When V₂Nb₂CN₃ in Amm2, #38 is calculated with DFT-r2SCAN, the mean atomic volume is 9.9 Å³ per atom.
When BaSiTeO₆ in P-6c2, #188 is calculated with DFT-PBEsol, the E_form is -2.20 eV per atom.
We ran PBEsol+D3(BJ) on GaAl3PAs3 in Amm2 (+3% biaxial strain in the (001) plane) and found that its ΔE vs. the undeformed cell is 13.02 meV atom⁻¹ and its ⟨σ∥⟩ (tension positive) is 3.109 GPa.
We ran vdW-DF-C09 on Li₂O (dilithium oxide) in P4₂/mnm, #136 (+1.5% strain applied along the [100] axis) and found that its mean atomic volume is 9.8 Å³ per atom. Experiment gives unstrained Li2O (Fm-3m) a volume of 8.23 Å³/atom (diffraction).
We ran DFT-PBEsol on LaCu₂Al₃ in P6/mmm, #191 and found that its mean atomic volume is 17.3 Å³ per atom.
We ran LAK on Rb₃AgI₂ in Immm, #71 and found that its orientationally averaged effective hole mass (harmonic average) is 1.878 m0.
We ran DFT-HSE06 on CaMgSbH in P4/nmm, #129 and found that its calculated bandgap is 0.78 eV.
We ran DFT-HSE06 on Sb₃Se₂ in R-3m, #166 and found that its E_form is -0.07 eV per atom.
When Co₂SiGe₂ in P-3m1, #164 is calculated with DFT-HSE06 (remark: without LO-TO splitting), the highest optical phonon frequency at Γ is 325 cm-1.
We ran DFT-PBEsol on Cu₂HgSiS₄ in Pc, #7 (under +1.5% shear between [001] and [010]) and found that its ΔE vs. the undeformed cell is 0.366 meV atom⁻¹ and its σ_shear is 0.415 GPa.
When In₄Sb₃As in Pm-3m, #221 is calculated with DFT-r2SCAN (remark: doubtful: the cell and its end members may not have kept one structure), the mixing energy relative to InAs and InSb in the Fm-3m structure is 32.84 meV atom⁻¹.
When SrMg₃S₄ in P4/mmm, #123 is calculated with DFT-PBEsol, the mean atomic volume is 20.1 Å³ per atom.